With r²SCAN+rVV10, we obtain for Ni3P2 (space group P-4m2, no. 115) (+2% strain applied along the [100] axis) an average volume per atom of 12.0 Å^3/atom. Calculations on Fe2PdMn6 (space group C2/m, no. 12) with PBEsol (remark: not the ground state; doubtful) yield an average volume per atom of 11.0 Å^3/atom. With r²SCAN+D3(BJ), we obtain for Sn2Zr2S7Se (space group P3m1, no. 156) an average volume per atom of 23.1 Å^3/atom. With r2SCAN, we obtain for Na2InBS4 (space group I-4, no. 82) an average volume per atom of 21.4 Å^3/atom. With PBEsol, we obtain for La6WO12 (space group R-3, no. 148) an average volume per atom of 15.6 Å^3/atom. Calculations on atokite (Pd3Sn) with r2SCAN yield an average volume per atom of 16.1 Å^3/atom. As measured, it has a volume of 15.71 Å³/atom (diffraction). Calculations on Ti5Al11 (space group P4mm) (+1.2% uniaxial strain along [110]) with BEEF-vdW yield an average volume per atom of 16.0 Å^3/atom. With SevenNet-0 (machine-learned potential), we obtain for Si4CSn3 (space group R3m, no. 160) (under 1 GPa pressure) an average volume per atom of 22.6 Å^3/atom.